crystal; symmetry; case; functional; remark; result; measured
wurtzite BeO; -; +3.6% shear strain between [11-20] and [1-100]; hybrid DFT (HSE06); -; "calculated smallest direct gap 9.554 eV; energy relative to the unstrained cell 4.641 meV/atom; shear stress 6.038 GPa"; unstrained BeO (P63mc): band gap = 10.6 eV
NaLi₂MoF₆; No. 148; -; BLYP; doubtful: differences from other cells or methods may come from unequal k-meshes, smearings or other settings; largest spin moment on one atom 1.699 μB; -
V₅Pd; No. 123; -; PET-OMAD-S (machine-learned potential); -; bulk modulus 183 GPa; -
Mo₂GaC; No. 187; +2.25% shear strain between [1-100] and [11-20]; DFT-PBEsol; -; calculated band gap 0.0 eV; unstrained Mo2GaC (P63/mmc): band gap = 0 eV (a metal, no gap)
Mn₃Fe₇Co₂Pd₂; No. 99; on the lattice of Mn3Fe7Pt2Pd2; DFT-PBEsol; doubtful: the cells may be in different spin or electronic states, so their differences needn't come from the stated change; net moment 2.2 μB per atom; -
K2FeSe2O6; R-3m; -; hybrid DFT (HSE06); -; largest spin moment on one atom 3.690 μB; -
SiSe2; P21/c; -3% uniaxial strain along [010]; PBE0-1/3; -; calculated smallest direct gap 4.476 eV; -
LaNiCu₂; No. 160; -; DFT-PBEsol; -; "density of states within about 0.2 eV of the Fermi level 0.523 states/eV per atom; mean Fermi velocity 3.570 10⁵ m/s"; -